First-principles data

DFT (LDA) gives the TlGaO$_{2}$(0 1 0) surface [Ima2, orthorhombic] (d$_{slab}$ = 8.0 Å) (remark: doubtful: it includes the strain energy of another functional's geometry) a specific surface energy of 0.94 J m⁻².
hybrid DFT (HSE06) predicts that the ordered Mg$_{0.2}$Cd$_{0.8}$Se$_{0.4}$Te$_{0.6}$(11$\bar{2}$0) surface [R3m, rhombohedral] (d$_{slab}$ = 8.9 Å) has a calculated energy band gap of 2.28 eV.
sX-LDA predicts that the Ba$_{2}$InO$_{3}$F(1 0 0) surface [P4/nmm, tetragonal] (d$_{slab}$ = 8.3 Å) has an ionisation energy of 5.06 eV.
hybrid DFT (HSE06) gives a neutral F interstitial defect in InGa$_{5}$AlAs$_{7}$ [R3m, rhombohedral] (vs. pure elements, 42 atoms/cell) (remark: doubtful: it includes the strain energy of another functional's geometry) an energy of formation of -2.29 eV.
DFT (LDA) predicts that the MnFe$_{2}$Ge(1 1 0) surface [Fm$\bar{3}$m, cubic] (d$_{slab}$ = 7.9 Å) (remark: doubtful) has a workfunction of 4.98 eV.
GW (G0W0 from r²SCAN) gives beta-InSe a calculated largest eigenvalue gap in the neighborhood of the Fermi level of 1.444 eV and a calculated ε(lowest unoccupied) − ε(highest occupied) of 1.444 eV. In the lab, it shows a band gap of 1.34 eV (12 K, photoluminescence).
DFT (LDA) predicts that AlBiSe [P2$_{1}$/m, monoclinic] (remark: doubtful: it includes the strain energy of another functional's geometry) has an E$_{form}$ of -0.39 eV per atom.
hybrid DFT (HSE06) gives an Os atom occupying an Ir lattice site in Nb$_{2}$Ir$_{2}$GaBi [Fdd2, orthorhombic] (sublattice concentration 1/8) (remark: doubtful: it includes the strain energy of another functional's geometry) a substitution energy E$_{sub}$ of 1.87 eV.
optB88-vdW gives TiTaCN [R3m, rhombohedral] (remark: doubtful: it includes the strain energy of another functional's geometry) an E$_{form}$ of -1.33 eV per atom.
PET-OMAD-S (machine-learned potential) predicts that BaPt$_{2}$Cu$_{3}$ [P6/mmm, hexagonal] has a shear modulus (VRH average) of 41.54 GPa, a Young's modulus (Voigt–Reuss–Hill average) of 110.5 GPa, a C$_{11}$ of 135.9 GPa, a C$_{12}$ of 76.78 GPa, a C$_{13}$ of 91.30 GPa and a C$_{33}$ of 213.3 GPa.
DFT (r2SCAN) gives the CaAs(10$\bar{1}$0) surface [P$\bar{6}$2m, hexagonal] (d$_{slab}$ = 18.0 Å) a N(E) within ~0.2 eV of E$_{F}$ of 0.153 states/eV per atom.
PET-OMat-S (machine-learned potential) predicts that FeCo$_{2}$Pt [I$\bar{4}$m2, tetragonal] (remark: without LO-TO splitting) has an ω$_{max}$(Γ) of 230 cm⁻¹.
PET-OMat-S (machine-learned potential) gives a Gd atom occupying a Sc lattice site in thortveitite (Sc$_{2}$Si$_{2}$O$_{7}$) [C2/m, monoclinic] (sublattice concentration 1/8) a substitution energy E$_{sub}$ of -0.07 eV.
BEEF-vdW gives Ca$_{2}$Au$_{3}$InGa$_{4}$ [P$\bar{4}$m2, tetragonal] a N(E) within ~0.4 eV of E$_{F}$ of 0.420 states/eV per atom.
DFT-PBEsol gives BaAg3Sb2 [C2/m] an E$_{form}$ of -0.41 eV per atom.
WC gives the (11-20) surface of HfPo [P63/mmc] (3.7 Å film) a specific surface energy of 0.82 J m⁻².
BEEF-vdW predicts that a Ge atom occupying an Al lattice site (10-fold site) in LaMn$_{4}$Al$_{8}$ [C2/m, monoclinic] (sublattice concentration 1/16) (remark: not the ground state) has a N(E) within ~0.4 eV of E$_{F}$ of 0.641 states/eV per atom, a spin polarisation in the vicinity of the Fermi level of -30.83 %, a net spin magnetisation per cell of 18.58 Bohr magnetons and a largest atomic spin magnetic moment of 2.460 Bohr magnetons.
hybrid DFT (HSE06) gives Rh7In3 [P-1] a N(E) within ~0.4 eV of E$_{F}$ of 0.627 states/eV per atom.
hybrid DFT (HSE06) gives the (010) surface of TaPt2Si3 [Pmc21] (9.3 Å film) (remark: doubtful: it includes the strain energy of another functional's geometry) a specific surface energy of 2.55 J m⁻².
DFT-PBEsol gives a Sb atom occupying a Ga lattice site (site 1 of 2) in InGaAlP$_{3}$ [Pm, monoclinic] (sublattice concentration 1/4) (remark: doubtful) a substitution energy E$_{sub}$ of 2.37 eV.
DFT-PBEsol predicts that a neutral Rh vacancy (next to 6 Ga, 6 Rh and 2 Sc) in ScRh6Ga5 [C2/m] (36-atom cell) has a N(E) within ~0.4 eV of E$_{F}$ of 0.331 states/eV per atom.
MACE-MPA-0 (machine-learned potential) predicts that Cu$_{9}$CoSb$_{2}$ [P$\bar{3}$m1, trigonal] has an isotropic aggregate V$_{S}$ of 1.691 km/s and a Θ$_{D}$ (elastic) of 237.1 K.
hybrid DFT (HSE06) predicts that the full-Heusler Rh$_{2}$NiSn(1 1 0) surface (d$_{slab}$ = 6.5 Å) has a N(E) within ~0.2 eV of E$_{F}$ of 0.213 states/eV per atom, a spin polarisation in the vicinity of the Fermi level of 44.49 % and a largest atomic spin magnetic moment of 1.379 Bohr magnetons.
DFT (r2SCAN) predicts that TaNb2Mo3 [Pmma] has a unit-cell parameter a of 4.625 angstrom, a lattice parameter b of 4.481 angstrom and a lattice constant c of 9.654 angstrom.